DFT results

PdP$_2$ in C2/c, monoclinic, -0.8% uniaxial strain along [001] | evGW0@r²SCAN | calculated direct band gap: 0.942 eV
MoPd2 in I4/mmm | HSEsol | near-Fermi-level density of states (DOS, window half-width ≈ 0.2 eV): 0.521 states/eV per atom | mean Fermi speed: 2.954 10⁵ m/s
wurtzite-derived Mg$_2$PN$_3$ | r2SCAN | lattice parameter a: 9.723 Å | cell length b: 5.653 Å | c-axis lattice parameter: 4.707 Å | density: 3.122 g/cc | average nearest-neighbor distance ⟨d$_{NN}$⟩: 1.780 Å | distance from phosphorus to the closest atom in its first coordination shell: 1.618 Å; vs expt.: a = 9.705 Å (powder X-ray diffraction, on the paper's own axes)
Sr$_3$Al$_2$O$_6$ in I4/mmm, tetragonal, +1.6% biaxial strain in the (001) plane | HSE06 | calculated bandgap: 3.6 eV; vs expt.: unstrained Sr3Al2O6 (Pa-3): band gap = 6.3 eV
KNaSbH in P3m1, trigonal | r2SCAN | hole effective mass m$_h$* harmonically averaged over directions: 0.710 m₀
BaCa$_5$Sr$_3$Mg$_3$ in Cmm2, orthorhombic | SG4 | E$_f$: 0.0 eV per atom
Rb$_2$AgRhF$_6$ in Fm-3m, cubic, on the lattice of Cs2AgRhF6 | r2SCAN | low-frequency dielectric constant: 9
V2ZnCu in P4mm | AM05 | near-Fermi-level density of states (DOS, window half-width ≈ 0.2 eV): 0.978 states/eV per atom | mean Fermi speed: 3.274 10⁵ m/s
monoclinic WO$_3$ in P2$_1$/c, monoclinic, +2% uniaxial strain along [010] | PET-MAD-S 1.6 (machine-learned potential) | lowest zone-center optical phonon frequency (negative if imaginary): 32.38 cm⁻¹
InAlS3 in R3c | r2SCAN | E$_f$: -1.0 eV per atom
NaCuC$_2$ in P4/mmm, tetragonal | HSE06 | calculated direct band gap: 2.305 eV
Cd$_2$Be$_2$SSe$_3$ in Amm2, orthorhombic | PBEsol | electron band mass: 0.16 m₀
ordered Mg$_{0.75}$Zn$_{0.25}$Te in R-3m, rhombohedral | r2SCAN (remark: without LO-TO splitting) | highest Γ-point phonon frequency: 281 cm⁻¹
BaRh$_3$Ga$_2$ in P6/mmm, hexagonal | PBEsol | bulk modulus B: 130 GPa
Ti$_3$Pd$_5$ in P4/mmm, tetragonal, -1.5% biaxial strain in the (001) plane | MACE-MPA-0 (machine-learned potential) | average volume per atom: 16 A^3/atom
Mg$_2$Pt in C2/c, monoclinic | r²SCAN+SOC | near-Fermi-level density of states (DOS, window half-width ≈ 0.2 eV): 0.278 states/eV per atom
Ba3Sc2Cu2O5S2 in I4/mmm, -2.25% uniaxial strain along [001], other dimensions held | r²SCAN+D3(BJ)-ATM | calculated bandgap: 2.0 eV; vs expt.: unstrained Ba3Sc2Cu2O5S2 (I4/mmm): band gap = 3.27 eV (powder, diffuse reflectance)
La$_2$YF$_3$Br$_6$ in C2/m, monoclinic | HSE06+D3(BJ) | bulk modulus B: 24 GPa
Be$_3$ZnSeTe$_3$ in Pm, monoclinic | HSE06 | lattice parameter a: 6.925 Å | cell length b: 3.985 Å | c-axis lattice parameter: 6.942 Å | density: 5.096 g/cc | average nearest-neighbor distance ⟨d$_{NN}$⟩: 2.377 Å | interaxial angle β in the conventional cell: 109.5 degrees
Cs2CaH2F2 in I4/mmm | PBEsol | low-frequency dielectric constant: 8
Ba$_3$Mg$_2$Cu$_2$As$_4$ in P-3m1, trigonal | TASK | hole effective mass m$_h$* harmonically averaged over directions: 0.196 m₀
In$_2$Al$_2$AsP$_3$ in P3m1, trigonal | LDA | average volume per atom: 23 A^3/atom
HfTiGe$_2$O$_8$ in Cm, monoclinic | SevenNet-0+D3(BJ) (machine-learned potential) | average volume per atom: 12 A^3/atom
LuTl2InCl6 in R3, on the lattice of ScTl2InCl6 | HSE06 | calculated direct band gap: 4.208 eV
Zr3CuPd2Al3 in P-62m | HSE06 (remark: doubtful: it includes the strain energy of another functional's geometry) | E$_f$: -0.7 eV per atom
TlAlPAs in Cc, monoclinic | r2SCAN | average volume per atom: 25 A^3/atom
CoPdB$_2$ in Amm2, orthorhombic | PBEsol | near-Fermi-level density of states (DOS, window half-width ≈ 0.2 eV): 0.503 states/eV per atom | mean Fermi speed: 3.531 10⁵ m/s | arithmetic mean of the Voigt and Reuss shear moduli: 96.04 GPa | Hill Young's modulus E$_H$: 257.9 GPa | polycrystalline Poisson's ratio ν (Hill average): 0.343 | longitudinal acoustic velocity (polycrystalline average): 6.781 km/s
KSrBi in F-43m, cubic | PBEsol (remark: doubtful) | hole effective mass m$_h$* harmonically averaged over directions: 1.002 m₀
vacancy-ordered double perovskite Cs2PbCl6 in Fm-3m | MACE-MPA-0 (machine-learned potential) | E$_f$: -1.5 eV per atom
CsLi$_2$Sb in R-3m, rhombohedral | AM05 | E$_f$: -0.5 eV per atom
K$_3$WS$_4$ in I-43m, cubic | MS-B86bl | calculated bandgap: 0.0 eV
NaLaSe$_2$ in R-3m, rhombohedral | PBEsol+D3(BJ) | average volume per atom: 26 A^3/atom